Crystal  Space group  Case  experiment  Method  Result
orthorhombic ScCsBrCl$_{2}$  Cmcm  -  -  r²SCAN+rVV10, from the optical spectrum  ħω_p (Drude) 2.10 eV
cubic TaSe$_{2}$  Fd$\bar{3}$m  -  -  r²SCAN  spectral width of the hyperbolic region 0.00 eV; chroma C* 19; L* 61; colour coordinate a* 1; b* 19; lowest of the three principal plasma energies 3.71 eV
tetragonal MoBiK$_{5}$O$_{4}$  P$\bar{4}$2m  -  -  r²SCAN  crystal density 2.85 g/cm3; energy above the convex hull of competing phases 47 meV atom⁻¹; crystal binding energy relative to isolated atoms 3.73 eV/atom
cubic K$_{3}$HTe  Pm$\bar{3}$m  -  -  r²SCAN+rVV10  volume 29.6 A^3/atom
monoclinic BiTeCl  P2$_{1}$/m  -  -  r²SCAN+rVV10  net magnetic moment μ 0.00 μ_B/atom
orthorhombic AlCsBr$_{4}$  Pnma  -  -  HSE  theoretical bandgap energy 5.63 eV
Li2BiSeBr3  R3m  -  -  optB86b-vdW  ΔH$_{f}$ -1.12 eV/atom
triclinic TaHg$_{3}$OF$_{5}$  P1  -  -  G0W0@r²SCAN, before the exciton  theoretical fundamental gap from G0W0 without electron–hole interaction 4.15 eV
CaZnSi  F-43m  -  -  HSE  ΔH$_{f}$ -0.21 eV/atom
rhombohedral GaHg$_{8}$Lu  R$\bar{3}$m  -  -  r²SCAN  crystal density 13.05 g/cm3; energy above the convex hull of competing phases 115 meV atom⁻¹; crystal binding energy relative to isolated atoms 1.13 eV/atom; DOS at the Fermi level 0.33 per eV per atom
monoclinic RhTeCl  C2/m  -  -  r²SCAN+rVV10  energy above the convex hull of competing phases 5 meV atom⁻¹
KTeF5  Pbcm  -  volume 17.48 Å³/atom (diffraction)  r²SCAN  volume 17.3 A^3/atom
hexagonal AuYO$_{2}$  P6$_{3}$/mmc  -  -  r²SCAN  net magnetic moment μ 0.00 μ_B/atom
rhombohedral Sc$_{2}$O$_{3}$  R$\bar{3}$c  temperature: 300  Sc2O3 (cubic, Ia-3): thermal conductivity 18 W/(m K)  Boltzmann equation in PET-MAD, on a structure that the potential relaxed and DFT didn't  mean phonon thermal conductivity κ$_{ph}$ at room temperature from the Peierls-Boltzmann equation with a learned interatomic potential 15.41 W/(m K); lattice thermal conductivity along the most conductive direction at room temperature from the Boltzmann transport equation with a machine-learned potential 16.61 W/(m K); lattice contribution to the thermal conductivity at room temperature, minimized over direction (Boltzmann equation, ML interatomic potential) 14.81 W/(m K); ratio of κ$_{L}$ along the most conductive direction to that along the least conductive at room temperature (Boltzmann transport, ML interatomic potential) 1.12; isotropic average of κ$_{l}$ at room temperature in the absence of isotopic disorder (MLFF-based Boltzmann transport calculation) 15.42 W/(m K); average fractional linewidth Γ/ω at room temperature from the phonon BTE with an ML potential 1.4 %
monoclinic Li$_{3}$PS$_{4}$  Cm  -  -  a fit to the RPA's screening (on r²SCAN's bands)  screening wave vector 1.20 Å⁻¹
tetragonal perovskite SnSrO$_{3}$  -  -  SnSrO3 (perovskite, Pnma): density 6.434 g/cm³ (from unit-cell volume)  r²SCAN  crystal density 6.38 g/cm3; energy above the convex hull of competing phases 7 meV atom⁻¹; crystal binding energy relative to isolated atoms 5.19 eV/atom